{"compound": "monoclinic ordered ZnS0.6Te0.4", "space_group": "No. 5", "system": "+3% strain applied along the [010] axis", "method": "r2SCAN", "theoretical band gap Eg [eV]": 2.04}
{"compound": "rhombohedral BiSbSe2Te", "space_group": "No. 160", "system": "[1-100] axis strained by +2%, remaining dimensions unchanged", "method": "HSE06@PBE", "remark": "doubtful: the gap is so narrow that the bands may be crossed or inverted", "theoretical band gap Eg [eV]": 0.03, "expt.": "unstrained BiSbSe2Te (alloy, R-3m): band gap = 0.26 eV (5 K, onset of infrared transmittance)"}
{"compound": "trigonal magnesium cadmium zinc oxide (MgCdZnO3)", "space_group": "No. 156", "system": "+0.75% strain applied along the [1-100] axis", "method": "PBE0", "theoretical band gap Eg [eV]": 3.20}
{"compound": "trigonal C5Si7", "space_group": "No. 156", "system": "at p = 4.5 GPa", "method": "r²SCAN+D3(BJ)", "theoretical band gap Eg [eV]": 0.00}
{"compound": "hexagonal CaZrAg2Pb2 intermetallic", "space_group": "No. 189", "system": "at p = 4 GPa", "method": "PBE0", "theoretical band gap Eg [eV]": 0.84}
{"compound": "tetragonal Ge2Si", "space_group": "No. 119", "system": "+2% equibiaxial strain in (001)", "method": "LDA", "remark": "doubtful: the gap is so narrow that the bands may be crossed or inverted", "theoretical band gap Eg [eV]": 0.09}
{"compound": "tetragonal calcium aluminum hafnium oxide (CaAl2HfO6)", "space_group": "No. 123", "method": "HSE06@PBE", "theoretical band gap Eg [eV]": 4.00}
{"compound": "SnGeS2", "system": "sheet, on the lattice of SnGeSe2", "method": "RPBE", "theoretical band gap Eg [eV]": 1.82}
{"compound": "SrMgH4", "space_group": "Cmc21", "method": "PW91", "theoretical band gap Eg [eV]": 2.77}
{"compound": "InF3", "space_group": "Pm-3m", "method": "revPBE", "theoretical band gap Eg [eV]": 3.61, "expt.": "InF3 (R-3c): band gap = 8.2 eV"}
{"compound": "monoclinic InGa2BN4", "space_group": "No. 6", "method": "GW (G0W0@PBE)", "theoretical band gap Eg [eV]": 2.21}
{"compound": "diamond cubic elemental silicon", "method": "HSE06", "theoretical band gap Eg [eV]": 1.18, "expt.": "band gap = 1.1 eV (diamond structure, 0 K)"}
{"compound": "rhombohedral barium fluorogermanate", "space_group": "No. 166", "method": "PW91", "theoretical band gap Eg [eV]": 5.56}
{"compound": "hexagonal tungsten molybdenum carbide (W2MoC3)", "space_group": "No. 187", "system": "+2% strain applied along the [11-20] axis", "method": "MS2", "theoretical band gap Eg [eV]": 0.00}
{"compound": "orthorhombic Ba2SrHfTi2O9", "space_group": "No. 65", "system": "+1% equibiaxial strain in (001)", "method": "r2SCAN", "theoretical band gap Eg [eV]": 2.53}
{"compound": "orthorhombic palladium niobium sulfide (Pd3Nb2S8)", "space_group": "No. 55", "system": "constrained to the Pd3Nb2Se8 lattice", "method": "PBEsol", "theoretical band gap Eg [eV]": 0.65}